Simulation summary

According to DFT-HSE06, trigonal AlSi2HS (#156) has a calculated direct band gap of 2.227 eV. At the DFT-r2SCAN level, hexagonal Ta2RhAl3 (#194) shows a ρ_calc of 9.931 g/cc, an average nearest-neighbor distance ⟨d_NN⟩ of 2.618 Å, a cell length a of 5.146 Å, a unit-cell parameter c of 7.957 Å and a mean distance d_avg of the 6 nearest atoms from the Rh site of 2.499 Å. At the DFT-r2SCAN level, tetragonal Ti2Ni (#139) (+1.2% biaxial strain parallel to (001)) shows a lowest zone-centre optic mode frequency (negative when imaginary) of 171.8 1/cm. According to PET-OMAD-S (machine-learned potential), triclinic BaSrPd4Sn4 (#2) has an enthalpy of formation of -0.72 eV per atom. According to r2SCAN+D3(BJ), orthorhombic MgGaAlO4 (#74) has an enthalpy of formation of -2.85 eV per atom. According to DFT-r2SCAN, cubic Re2CoGa (#216) has a density of electronic states g(E) within roughly 0.2 eV on either side of the Fermi level of 0.223 states/eV per atom, an average Fermi velocity of 3.728 10⁵ m/s, a spin polarization near the Fermi level of 37.32 % and a highest spin magnetic moment among all atomic sites of 1.652 μB. At the PBEsol+D4 level, AgBiF4 (P4/mmm) shows an electron band mass of 0.48 m₀. According to DFT-PBEsol, cubic Sr2AuAs (#225) has an enthalpy of formation of -0.95 eV per atom. At the DFT-r2SCAN level, Cd2AgZn (Pm) shows a bulk modulus B_0 of 76 GPa. At the optB88-vdW level, rhombohedral Ag3TiF7 (#160) shows a calculated direct band gap of 1.681 eV. According to DFT-HSE06, hexagonal zirconium monoxide (#189) has a volume per atom of 12.7 Å³/atom. As measured, ZrO (Fm-3m) has a volume of 12.33 Å³/atom (diffraction). According to DFT-r2SCAN, KGaO2 (P63/mmc) has an electron band mass of 0.34 m₀. At the r2SCAN+SOC level, ZnHgSTe (Pmm2) shows an enthalpy of formation of -0.48 eV per atom. At the DFT-PBEsol level, orthorhombic Zn4Si (#65) shows an enthalpy of formation of 0.13 eV per atom. According to DFT (LDA), cubic YZrZn4 (#216) has a density of electronic states g(E) within roughly 0.2 eV on either side of the Fermi level of 1.179 states/eV per atom. At the r2SCAN+SOC level, trigonal Mg3Pd4In2 (#164) shows a volume per atom of 17.0 Å³/atom.